[r²SCAN] SrMgAg2 (#62): bulk modulus B = 40 GPa
[r²SCAN] YF3 (P-3c1): bulk modulus B = 137 GPa
[r²SCAN] ordered Hf0.75Zr0.25O2 (#3): bulk modulus B = 182 GPa
[r²SCAN] TiNi6Cu (#123): bulk modulus B = 208 GPa
[r2SCAN+rVV10] Si2Se (#63): bulk modulus B = 40 GPa
[r²SCAN] La8Ge5I (#82): bulk modulus B = 51 GPa
[r²SCAN] beta′-TaRu: bulk modulus B = 270 GPa
[r²SCAN] TiNiAu (#107): bulk modulus B = 182 GPa
[r²SCAN] La3Ni4P4 (#71): bulk modulus B = 120 GPa
[r²SCAN] C54 TiSi2 (Fddd): bulk modulus B = 149 GPa; vs measured: bulk modulus 148.9 GPa (single crystal, Hill average of Nakamura's measured elastic constants)
[r²SCAN] Hf3C2Sb (#194): bulk modulus B = 175 GPa
[r²SCAN] PaAu3 (#225): bulk modulus B = 133 GPa